We ran HISS on a Sb dopant on a Zn site (Sb_Zn) in ZnBa2O2Cl2 in #12 (1 out of 6) and found that its calculated width of the largest electronic gap close to E_F is 2.373 eV, its calculated energy gap between occupied and unoccupied states is 2.111 eV, its net spin magnetization integrated over the cell is 1 μ_B and its maximum local spin moment is 0.125 μ_B.
When a Li dopant on a Ni site (Li_Ni) in Ni3Pt in #194 (1 out of 18) is calculated with r2SCAN, the density of states N(E) averaged over approximately E_F ± 0.4 eV is 1.068 states/eV per atom, the spin polarization near the Fermi level is -70.12 %, the net spin magnetization integrated over the cell is 15.96 μ_B and the maximum local spin moment is 0.899 μ_B.
When Zn4CdS2Se3 in #160 is calculated with PET-OMat-S (machine-learned potential), the G_H is 25.64 GPa, the aggregate Young's modulus Y (VRH) is 66.85 GPa, the single-crystal elastic constant C11 is 95.62 GPa, the single-crystal elastic constant C12 is 38.50 GPa, the single-crystal elastic constant C13 is 33.50 GPa and the single-crystal elastic constant C33 is 108.5 GPa.
When a neutral vacancy on the P sublattice (V_P) (5-fold site) in Pd2Pt2Ca2P3 in #119 (36 atoms/cell) is calculated with HISS, the density of states N(E) averaged over approximately E_F ± 0.4 eV is 0.291 states/eV per atom.
When a neutral W vacancy in ZrV4W in F-43m (24-atom cell, from the pure elements) is calculated with r2SCAN, the defect formation enthalpy ΔH_f is 4.8 eV.
When Bi2Sr2O2S3 in #12 is calculated with BLYP (remark: doubtful: it includes the strain energy of another functional's geometry), the formation energy is -1.6 eV/atom.
We ran SCAN on MgSiPAs (010) in #9 (8.3 Å thick film) and found that its electron affinity is 4.3 eV.
When neutral H in an interstitial position (H_i) in Y4N2STe2 in #12 (pure-element reservoirs, 27-atom supercell) is calculated with SevenNet-l3i5 (machine-learned potential), the defect formation enthalpy ΔH_f is 0.2 eV.
When a neutral vacancy on the Ga sublattice (V_Ga) (5-fold site) in Ga3Zn4CuLa2 in #115 (pure-element reservoirs, 30-atom supercell) is calculated with HSE06 (remark: doubtful: it includes the strain energy of another functional's geometry), the defect formation enthalpy ΔH_f is 1.9 eV.
When a nanosheet of CrTa2S6 in #12 (layer count 1) is calculated with HSEsol, the net spin moment is 0.3 μB per atom.
When Al substituting for Hg (site 1 of 3) in Hg3Zn4Te7 in P1 (1 in 6) is calculated with HSE06 (remark: doubtful: the k-mesh, or the interpolation on it, may be too coarse), the calculated width of the largest electronic gap close to E_F is 1.031 eV.
We ran HSE06 on the (110) surface of Nb2WCrC2 in P4mm (8.9 Å film) and found that its calculated electronic band gap is 0.0 eV.
When a neutral Nb self-interstitial (Nb_i) in NbZnF6 in #149 (24 atoms/cell) is calculated with r2SCAN+D3(BJ), the density of states N(E) averaged over approximately E_F ± 0.4 eV is 0.515 states/eV per atom.
When PtLaGe3 in #107 is calculated with HISS, the density of states N(E) averaged over approximately E_F ± 0.2 eV is 0.200 states/eV per atom.
When a Re dopant on a Si site (Re_Si) (site 6 of 8) in 24R-SiC (with 4.17% rhenium) is calculated with r2SCAN+D3(BJ) (remark: doubtful: the moment doesn't fit the electron count, so bands are partly filled on this k-mesh), the calculated width of the largest electronic gap close to E_F is 0.522 eV and the calculated energy gap between occupied and unoccupied states is 0.000 eV. Experiment gives undoped SiC (24-layer polytype, R3m) a band gap of 2.73 eV (optical).
When AlAg3La (100) in #107 (8.6 Å thick film) is calculated with HSE06, the calculated electronic band gap is 0.0 eV.
When Y5P4S (110) in #87 (12.5 Å thick film) is calculated with LDA (remark: doubtful: it includes the strain energy of another functional's geometry), the surface energy γ is 1.5 J m⁻².
We ran HISS on Au6SrBa2 (10-10) in #191 (7.1 Å thick film) and found that its electron work function is 3.1 eV.
When a Se dopant on a P site (Se_P) in PtCs2P2 in #15 (1 out of 12) is calculated with AM05 (remark: doubtful: it includes the strain energy of another functional's geometry), the substitution energy is 0.0 eV.
When MnF2 in Pbcn is calculated with HSE06, the lattice parameter a is 4.947 Å, the b lattice parameter is 5.869 Å and the c-axis length is 5.390 Å.
We ran HSE06 on a W dopant on a Ti site (W_Ti) (site 2 of 3) in PdTi5 in #65 (1 out of 20) and found that its density of states N(E) averaged over approximately E_F ± 0.4 eV is 0.781 states/eV per atom.
When Ti2CaSrO6 (100) in #121 (5.4 Å thick film) is calculated with rigid-ion Morse (force field), the surface energy γ is 1.3 J m⁻².
We ran r2SCAN on a Bi dopant on a Sn site (Bi_Sn) in Sn2AgSb in #166 (1 out of 14) and found that its density of states N(E) averaged over approximately E_F ± 0.4 eV is 0.421 states/eV per atom.
When VLiSi2O6 clinopyroxene (001) in #15 (9.9 Å thick film) is calculated with HSE06, the calculated electronic band gap is 2.5 eV.